First-principles data

Crystal; Space group; System; Functional; Remark; Result; lab value
reaction CrS2(g) + e⁻ → CrS⁺(g) + S(g) + 2e⁻; -; -; CCSD(T)//ωB97X-D3(BJ); "not checked against measurements; some of this molecule's thresholds have a large triples correction"; thermochemical threshold at 0 K 10.97 eV; -
bare (0001) face of ruthenium; -; "reaction Ru(C6H6)(chd) → C12H13Ru* + H* (by C-H scission; Ru(C6H6)(chd) = (benzene)(1,3-cyclohexadiene)ruthenium) at a full inhibitor layer of bis(dimethylamino)dimethylsilane (bound by SiMe2(NMe2)2 → SiC6H17N2* + ½ H2; 1.9 per nm²), less one molecule per cell,, cell footprint 1.57 nm², gas pressure set to 10 Pa"; transition-state theory on r2SCAN+rVV10; "not checked against measurements; a higher saddle may lie on the way; assumes that the H is carried off; with estimated vibrations"; "log₁₀ of the net reaction rate per surface site (s⁻¹) at 150 °C, side reactions ignored 4.2; log₁₀ of the net reaction rate per surface site (s⁻¹) at 250 °C, side reactions ignored 4.2; log₁₀ of the net reaction rate per surface site (s⁻¹) at 350 °C, side reactions ignored 4.1"; -
single gas-phase pair of neutral Rh and Re atoms; -; lowest-lying state found, unrestricted orbitals; scalar-relativistic r2SCAN; -; "total spin squared ⟨S²⟩ at an interatomic distance of 0.4 Å 6.01; total spin squared ⟨S²⟩ at an interatomic distance of 0.45 Å 6.01; total spin squared ⟨S²⟩ at an interatomic distance of 0.5 Å 6.01; total spin squared ⟨S²⟩ at an interatomic distance of 0.6 Å 12; total spin squared ⟨S²⟩ at an interatomic distance of 0.7 Å 12; total spin squared ⟨S²⟩ at an interatomic distance of 0.8 Å 6.36"; -
single gas-phase pair of neutral Pt and Au atoms; -; lowest-lying state found, unrestricted orbitals; scalar-relativistic r2SCAN; -; "total spin squared ⟨S²⟩ at an interatomic distance of 0.45 Å 1.78; total spin squared ⟨S²⟩ at an interatomic distance of 0.5 Å 0.76; total spin squared ⟨S²⟩ at an interatomic distance of 0.6 Å 0.75; total spin squared ⟨S²⟩ at an interatomic distance of 0.7 Å 0.76; total spin squared ⟨S²⟩ at an interatomic distance of 0.8 Å 0.76; total spin squared ⟨S²⟩ at an interatomic distance of 0.9 Å 0.76"; -
single gas-phase pair of neutral Ar and Cr atoms; -; lowest-energy state found, with respect to the isolated atoms; scalar-relativistic Hartree-Fock; not checked against measurements; two-body interaction energy at 3 Å separation 0.228 eV; -
clean amorphous InGaZnO4; -; Cl atom (bonded to Ta, and to Ga of the surface) of intact adsorbed TaCl5, surface coverage 0.86 nm⁻²; PBEsol ΔSCF on r2SCAN+rVV10 geometries; "its lab check passed, but had no case like this; one small patch, and a learned potential made the glass; partly dissociated, with a bond stretched by over 18%; a bond of the surface opens"; binding energy Eb of the chlorine 2p3/2 level with respect to the vacuum level of the surface without adsorbates (calibrated to one measured line) 205.37 eV; -
CaNi2As2; I4/mmm; -; DFT (r2SCAN); -; "a-axis length 4.051 Å; unit cell dimension c 9.949 Å"; a = 4.055, c = 9.921 Å (collapsed-tetragonal ThCr2Si2-type, single crystal, 300 K, single-crystal XRD)
IrAl; Pm-3m; free-standing 0.75 nm thick (100) film, 5 atomic layers, both faces Al-terminated; DFT (r2SCAN); magnetic here, unlike the bulk, perhaps spuriously; N(EF) 0.268 states/(eV atom); -
gallium-doped wurtzite Al0.67Sc0.33N (8.33% of cation sites); -; (0001) film, +1% biaxial strain, one Al28Sc16Ga4N48 SQS; r2SCAN+rVV10; not checked against measurements; open-circuit LA velocity along c, vL^D 8.38 km/s; -
gaseous VOCl3⁺; -; doublet, cation of: trichlorooxovanadium; ωB97X-D3(BJ); -; "lowest Hirshfeld atomic spin density among the Cl atoms 0.02; max. Hirshfeld spin on any one Cl atom 0.52"; -
ordered In0.75Al0.25As; P-43m, #215; substitutional lanthanum impurity at the aluminum site, ordered structure, atoms exchanged with the bulk elements; rev-vdW-DF2 with HSE06 band edges; "not converged with the cell's size; not checked against measurements"; "defect formation energy with EF halfway between the VBM and CBM 0.10 eV; thermodynamically stable charge state at EF = E_VBM + Eg/2 0.00 e"; -
polar o-phase (Pca21) ZrO2 (101) film with 8 layers of metal ions and vacuum on both sides; -; polar axis c, with 1 × (3 O replaced by 2 N) on each face per 37 Å² cell, faces named by its polarization as cut; one-shot HSE06 on r2SCAN+rVV10 orbitals and geometries; not checked against measurements; E(parent bulk) − E(monoclinic P21/c bulk) 62.4 meV per cation; -
a regular Zn-O bond near the interface of amorphous SiO2 on amorphous InGaZnO4; -; 0.6 Å into the amorphous SiO2 from interface 1, total charge 0, reaction: among the atoms of Zn-O + NH3, a step that breaks In-O, In-O, Zn-O, Zn-O, Zn-O, Si-N and N-H and forms In-O, Zn-N, Zn-O, Zn-N and O-H; r2SCAN+rVV10; "one path at one site in one model; may include a change elsewhere in the stack; not checked against measurements"; "energy of the reaction-path starting point relative to the neutral site and NH3 at infinite separation -0.94 eV; ΔEFS vs. neutral site + NH3(g) 1.36 eV"; -
adsorbate-free Rh (111) facet; -; "surface Rh atom (bonded to 9 Rh, and to C and Mg of the adsorbate; 0.2 Å above the adsorbate-free surface's top heavy atom) beside intact adsorbed MgCp2, surface coverage 1.01 nm⁻²"; r2SCAN+rVV10; "partly dissociated, with a bond stretched by over 18%; at best metastable, as a reacted form is lower"; "min. Rh-Rh bond distance 2.66 Å; maximum bond distance r_max(Rh–Rh) 2.78 Å; Rh–C bond length to the adsorbate 2.36 Å; Rh–Mg bond length to the adsorbate 2.73 Å"; -
monoclinic HfO2(010) between TiN(001) electrodes with 3.7 more O per nm²; -; "Ti atom (bonded to 2 O at 1.88 to 2.03 Å and 5 N at 2.11 to 2.56 Å; bonded to the added O; 0.4 Å outside the electrode's outer plane) at interstitial O (1.7 Å into the monoclinic HfO2(010) from the electrode's outer plane) in a stack"; DFT (r2SCAN); "one small model of the interface; includes a wider rearrangement of the stack"; Bader charge on Ti in the ground state 2.12 e; -
amorphous 2:2:1 indium-gallium-zinc oxide; -; "O atom (bonded to 2 Ga and 1 Zn; to 2 Ga and 2 Zn without the defect; 1.62 Å from the defect) at interstitial H (charge -1; as a hydroxyl; nearest metals Zn at 2.3 Å, Zn at 2.4 Å, Ga at 2.7 Å, Zn at 2.7 Å and Ga at 2.7 Å)"; LAK on r2SCAN geometries; "such values missed their lab check; a learned potential made the glass; the structure isn't a minimum in HSE06; metals trap two of the electrons, and in HSE06 such forms are almost never as stable as charge +1; the sign means little, as η is near 1"; nuclear quadrupole coupling constant C_Q of ¹⁷O -3.45 MHz; -
amorphous phase of Sc2O3; -; reaction Sc-O + H2O → Sc-OH + H-O of one molecule with one Sc-O bond, at one 2.11 Å bond picked for a low transition state and for a low product, with the attacked Sc bonded to 6 O, and the leaving O to 4 Sc at angles of 101°, 104° and 113° to the bond; r2SCAN+rVV10; "a learned potential made the glass; the attacked bond doesn't fully break"; zero-point energy (ZPE) contribution to the transition state energy, referenced to the isolated molecule and the empty glass 0.01 eV; -
interstitial hydrogen near the interface between amorphous HfO2 and monolayer WS2; -; 0.4 Å into the monolayer WS2 from interface 2, bonded to 1 O at charge +1, bonded to 1 Hf at charge -1; HISS; "one site in one model; a metastable level in HSE06; the same calculation in HSE06 missed its lab check"; E(0/-1) − Ev, 1L-WS2 1.05 eV; -
gaseous SbHBr2; -; name: dibromohydridoantimony; ωB97M-V//ωB97X-D3(BJ); -; "cation relaxation energy (E_rearranged − E_neutral geometry) -0.78 eV; ΔE for anion relaxation from the neutral equilibrium structure -1.53 eV"; -
F interstitial in amorphous In-Zn-O (In:Zn = 1:3); -; at a site where it rests at charge -1 as a fluoride ion, with F bonded to In at 2.27 Å, Zn at 2.31 Å, Zn at 2.34 Å, In at 2.39 Å, Fermi level at the conduction band minimum, against ½F2; DFT (r2SCAN); "a learned potential made the glass; not checked against measurements; one site in one model"; energy of formation for charge state -1 -2.71 eV; -
spinel CuRh2S4; Fd-3m; r2SCAN structure; r2SCAN + spin-orbit coupling; -; "G/A (ballistic) across (001) 0.230 ×10¹⁵ S/m²; G/A (ballistic) across (110) 0.257 ×10¹⁵ S/m²; G/A (ballistic) across (111) 0.272 ×10¹⁵ S/m²"; -
amorphous HfO2 with 6.7×10¹⁴ OH/cm²; -; "reaction O-H* + MoCl5 → O-MoCl4* + HCl at a full inhibitor layer of acetic acid (bound by AcOH + OH* → C2H3O2* + H2O; 6.7 per nm²), less one molecule per cell,, cell footprint 1.19 nm², gas pressure set to 10 Pa"; transition-state theory on optB88-vdW//r2SCAN+rVV10; "not checked against measurements; a surface atom is drawn up, over an unknown barrier; from a constrained structure, not a true saddle; one patch of a glass that a learned potential made; with estimated vibrations"; "activation energy for reaction out of the adsorbed state from the Arrhenius equation at 400 °C 2.97 eV; log10 of the rate constant from the adsorbed state in s⁻¹ at 400 °C -9.1; log10 of the reactive sticking probability at 400 °C -17.5"; -
the reaction RhH(PF3)4(g) + Al(N(CH3)2)3(g) → RhAl(s) + 4 PF3(g) + 3 CH3NCH2(g) + 2 H2(g); -; -; rev-vdW-DF2; this method missed its lab check, putting depositions too far uphill; "reaction energy without zero-point or thermal corrections 4.10 eV; reaction Gibbs energy at 200 °C with all gaseous species at partial pressures of 1 bar -1.73 eV; reaction Gibbs energy at 300 °C with all gaseous species at partial pressures of 1 bar -2.78 eV; reaction Gibbs energy at 400 °C with all gaseous species at partial pressures of 1 bar -3.82 eV"; -
diamond cubic Si; Fd-3m, #227; complex of carbon in an interstitial position and a substitutional tin impurity, charge -1, spin 1/2, about Cs symmetry, nucleus: Si with 3 Si at 2.34 to 2.37 Å and 1 Sn at 2.63 Å, 5.78 Å from the atom with the most spin; r2SCAN on HSE06 geometries; probably depends on the cell's size; ∫(ρ↑ − ρ↓) dV over the atom's Voronoi cell 0.063 electrons; -
single gas-phase pair of neutral Li and O atoms; -; lowest-lying state found, central collision (b = 0), energy in the centre-of-mass frame; scalar-relativistic ωB97M-V; not checked against measurements; "distance of closest approach r0 at E = 1 eV 1.087 Å; distance of closest approach r0 at E = 3 eV 1.023 Å; distance of closest approach r0 at E = 10 eV 0.884 Å; distance of closest approach r0 at E = 30 eV 0.670 Å; distance of closest approach r0 at E = 100 eV 0.4311 Å; distance of closest approach r0 at E = 300 eV 0.2826 Å"; -
amorphous Al2O3 with 7.2 OH per nm²; -; Cl atom (bonded to Si) of intact adsorbed Si(nPr)Cl3, coverage 0.90 per nm²; PBEsol ΔSCF on r2SCAN+rVV10 geometries; "not checked against measurements; one small patch, and a learned potential made the glass; the surface is metastable, as it has a lower form; at best metastable, as a reacted form is lower; a bond of the surface opens"; core-level Cl 2p3/2 binding-energy shift (relative to Cl bonded to Si in gaseous Si(nPr)Cl3) -1.32 eV; -
gaseous Ru(C2H4)(CO)⁺; -; doublet, cation of: carbonyl(ethylene)ruthenium; B2GP-PLYP-D3(BJ)//ωB97X-D3(BJ); -; electronic energy difference E(quartet) − E(doublet) 0.39 eV; -
single gas-phase pair of neutral Co and Nb atoms; -; lowest-lying state found, unrestricted orbitals; scalar-relativistic Hartree-Fock; unlike r2SCAN's; N↑ − N↓ at 0.5 Å separation 2; -
Al0.75Sc0.25N, layered hexagonal, buckling suppressed by constraint, cation-site dopants Ca (4.17%) and Zr (4.17%); -; zero stress, one Al32Sc12Zr2Ca2N48 special quasirandom structure (SQS); HSE06 on r2SCAN+rVV10 geometries; not checked against measurements; energy relative to the wurtzite phase 95.5 meV per formula unit; -
SiClF_ad → SiCl_ad + F_ad on δ-Ni2Si (100) (Ni-terminated, axes b < a < c); -; -; harmonic transition-state theory on rev-vdW-DF2; this method missed its lab check on barriers; "log10(kf/s⁻¹) at 200 °C 2.0; log10(kf/s⁻¹) at 300 °C 3.9; log10(kf/s⁻¹) at 400 °C 5.3; log10 of the reverse rate coefficient in s⁻¹ per surface site at 300 °C, for unit coverages of the reacting species 8.7"; -
gaseous tetrakis(ethylmethylamido)titanium (Ti(NEtMe)4); -; "N atom (bonded to 2 C and Ti; one of 4 alike), isolated molecule"; r2SCAN ΔSCF on r2SCAN+rVV10 geometries; -; "N 1s core-electron binding energy (CEBE) relative to vacuum after calibration to a single measured line 402.60 eV; N 1s chemical shift referenced to the nitrogen atom bonded to 3 H in the free NH3 molecule -2.92 eV; N 1s binding-energy shift excluding final-state relaxation, relative to N coordinated to 3 H in gaseous NH3 -0.38 eV; final-state component ΔE_final of the N 1s shift from N bonded to 3 H in NH3 gas -2.54 eV"; -
molybdenum (100) surface, bare before adsorption, with 10.1 × 10¹⁴ Cl atoms/cm² adsorbed; -; removal of one surface atom as Mo(g), A = 0.79 nm² per surface cell; rev-vdW-DF2//r2SCAN+rVV10; "not checked against measurements; an upper bound; r2SCAN+rVV10's magnetism here may be an artefact"; minimum removal energy over the sites sampled, any ligands coming from the surface 7.46 eV; -